Crystal	Space group	Case	Theory	Remark	Result	measured
TiO2	P6222	-	DFT (PBE)	without LO-TO splitting	highest phonon wavenumber at q = 0 (without LO–TO splitting) 953 cm⁻¹	TiO2 (rutile, P42/mnm): highest zone-centre phonon 826 cm⁻¹ (B2g, highest Raman-active mode)
pyrargyrite Ag3SbS3	-	-	DFT (PBEsol)	-	calculated VBM–CBM gap 0.41 eV	band gap 1.91 eV (single crystal, 300 K, optical absorption edge)
SnGeBi4Se8	C2/m	-	rev-vdW-DF2	-	volume per atom 27.9 Å³ per atom	-
BaO2	I4/mmm	same cell size and shape as SrO2	GW (G0W0@PBE)	-	calculated VBM–CBM gap 4.20 eV	-